First-principles data

N12-SX predicts that Be₂Mg₄Te₃Se₂S (Cm) has a calculated band gap of 2.86 eV.

HSE06 predicts that the (001) surface of AgSn2Bi (Cmcm) (8.5 Å film) has a calculated band gap of 0.00 eV.

HSEsol gives Li₂MgCdAs₂ (P-4m2) a calculated band gap of 1.57 eV.

vdW-DF-C09 gives a two-dimensional (2D) nanosheet of Hf₂ZrSnS₈ (Pm) (1 layer) a calculated band gap of 0.80 eV.

HSE06 gives Sr₂ScO₃F (100) (P4/nmm) (8.0 Å film) a calculated band gap of 4.37 eV. Experimentally, bulk Sr2ScO3F (K2MgF4-type layered perovskite, I4/mmm) has a band gap of 5.38 eV (powder, diffuse reflectance spectroscopy).

HSE06 predicts that Cu₄Al (I4/m) has a calculated band gap of 0.00 eV.

HSE06 gives the (100) surface of HfWTi2O8 (Cmmm) (9.9 Å film) a calculated band gap of 0.00 eV.

r²SCAN gives a (100) thin film of La₃Pd (about 7 Å thick) a calculated band gap of 0.00 eV.

HSE06 gives In₃Se₂S₂ (010) (C2/m) (7.7 Å film) a calculated band gap of 2.72 eV.

BEEF-vdW predicts that Sc₂SbTe (110) (P4/mmm) (5.8 Å film) has a calculated band gap of 0.00 eV.

HSE06 predicts that the (010) surface of In5AsSb4 (Imm2) (11.4 Å film) has a calculated band gap of 1.05 eV.

HSE12s gives a two-dimensional (2D) nanosheet of Sn₂InSbSe₅ (Cmc2₁) (1 layer) a calculated band gap of 1.56 eV.

HSE12s gives Pu₄Sb₃P (Pm-3m) a calculated band gap of 0.00 eV.

PBEsol gives In₂Ga₃As₃Sb₂ (010) (Cm) (6.4 Å film) a calculated band gap of 0.15 eV.

r²SCAN gives the (110) surface of RhPtNiGa (F-43m) (4.2 Å film) a calculated band gap of 0.00 eV.

r²SCAN+D3(BJ) gives the (10-10) surface of Zr2TiN (P63/mmc) (11.0 Å film) a calculated band gap of 0.00 eV.

HSE06 gives Pd₃CuAgSb (Pm) a calculated band gap of 0.00 eV.

HISS+SOC predicts that CsAc₂F₇ (100) (Cmmm) (3.9 Å film) has a calculated band gap of 7.54 eV.

HSE06 gives ZnCd₃Te₄ (P1) a calculated band gap of 1.75 eV.

B3PW91 gives MgHg2S3 (Cm) a calculated band gap of 1.74 eV.

HSE06 predicts that Sr2P2O7 (C2/m) has a calculated band gap of 6.73 eV.

HSE06 predicts that Y₆AsSe₅ (010) (C2/m) (18.1 Å film) has a calculated band gap of 0.00 eV.

HSE06 gives β-NaFeO2-type zinc germanium nitride (010) (6.4 Å film) a calculated band gap of 2.84 eV. Experimentally, bulk ZnGeN2 (Pna21) has a band gap of 3.42 eV (powder).

r²SCAN predicts that the (100) surface of NbWMo4 (Cmm2) (7.9 Å film) has a calculated band gap of 0.00 eV.